DFT results

Crystal & Space group & Case & Method & Remark & Result & experiment \\
\hline
YGaAlN3 & Imm2 & +0.8% biaxial strain in the (001) plane & GGA-PBEsol & - & calculated band gap 1.49 eV & - \\
TiTaSnSe6 & P3m1 & at 4 GPa & r²SCAN & - & calculated band gap 0.00 eV & - \\
InBNSb & P3m1 & +1.5% (11$\bar{2}$0) biaxial strain, out-of-plane dimension fixed & r²SCAN & doubtful: it includes the strain energy of another functional's geometry & strain energy 3.056 meV/atom & - \\
zirconia & Pca2$_1$ & (001) in-plane biaxial strain of -1.5% & LDA & - & strain energy 7.664 meV/atom; average in-plane normal stress (+ tensile, − compressive) -7.562 GPa & - \\
SnMn$_3$N & R$\bar{3}$m & (0001) in-plane biaxial strain of +0.8% & optB88-vdW & - & net magnetic moment μ 0.00 Bohr magnetons per atom & unstrained SnMn3N (perovskite, Pm-3m): saturation moment per atom 0.396 μB (ferromagnetic, per Mn atom) \\
ordered GaSe$_{0.25}$S$_{0.75}$ & P3m1 & - & HSE06@PBE & - & calculated smallest direct gap 2.231 eV & - \\
fluorite-type CoSi2 & Fm-3m & - & rSCAN & - & atomic volume 12.5 Å³/atom & volume 12.87 Å³/atom (diffraction) \\
Li$_4$CSe$_6$O & P31m & - & GGA-PBE & - & enthalpy of formation -0.39 eV atom⁻¹ & - \\
SnTiCd$_2$O$_6$ & R3 & (0001) in-plane biaxial strain of +1% & LAK & - & average electron effective mass 0.37 m₀ & - \\
PbK$_2$SiTe$_4$ & C2/m & (001) in-plane biaxial strain of -0.75% & MACE-MPA-0 (machine-learned potential) & - & atomic volume 33.7 Å³/atom & - \\
InScO$_3$ & R32 & uniaxial strain ε = -0.8% along [11$\bar{2}$0] & GGA-PBEsol & - & unit-cell parameter a 5.410 Å; c-axis length 14.51 Å; ρ$_{calc}$ 5.662 g/cm3; mean nearest-neighbour distance 2.091 Å; distance from oxygen to the closest atom in its first coordination shell 2.063 Å; maximum first-shell bond length around oxygen 2.277 Å & - \\
rock-salt InSb & Fm-3m & - & r2SCAN+SOC & - & DOS within ~0.2 eV of E$_F$ 0.552 states/eV per atom; average v$_F$ 9.549 10⁵ m/s; G$_{Hill}$ 21.62 GPa; Young's modulus (Voigt–Reuss–Hill average) 57.24 GPa; elastic stiffness constant C$_{11}$ 113.9 GPa; elastic stiffness constant C$_{12}$ 24.36 GPa & InSb (F-43m): shear modulus 22.1 GPa (isotropic average of measured elastic constants); InSb (zincblende, F-43m): Young's modulus 61.9 GPa (isotropic polycrystal average) \\